DFT results

IrCu2Sn (space group R3m, #160) (under 2.5 GPa) was studied in WC, where its density of states within about 0.2 eV of the Fermi level equals 0.272 states/eV per atom.

dicalcium ferrite (space group Cc, #9) was studied in PBE+U, where its lattice constant a equals 15.81 Å, its lattice constant b equals 5.669 Å, its lattice constant c equals 5.477 Å and its β of the conventional cell equals 110.3 °.

Pb5S3Te2 (space group I-4m2) was studied in DFT-r2SCAN (remark: doubtful: it includes the strain energy of another functional's geometry), where its formation energy equals -0.36 eV per atom.

Within DFT-PBEsol, SnSrHf2O6 (space group P4/mmm, #123) is found to have a mean electron effective mass of 0.62 electron masses.

Within DFT-PBE, Sc3InO6 (space group R3, #146) (-3.6% [0001] uniaxial strain, lateral dimensions fixed) is found to have a uniaxial stress, positive in tension of -8.713 GPa.

Within SevenNet-0 (machine-learned potential), tetragonal PbTiO3 (space group P4mm) (remark: doubtful: it relaxed to a cell whose proportions differ from the given one's by over 8%) is found to have a volume of 14.3 Å³ per atom. When it is measured, the volume is 12.67 Å³/atom (158 K, diffraction).

Within DFT (LDA), an ultrathin sheet of GeSb2S4 (remark: doubtful) is found to have an electron affinity of 4.94 eV.

Ag2AuSn (space group Fm-3m, #225) (using the Ag2NiSn cell parameters) was studied in DFT (LDA), where its density of states within about 0.2 eV of the Fermi level equals 0.247 states/eV per atom and its mean Fermi velocity equals 11.72 10⁵ m/s.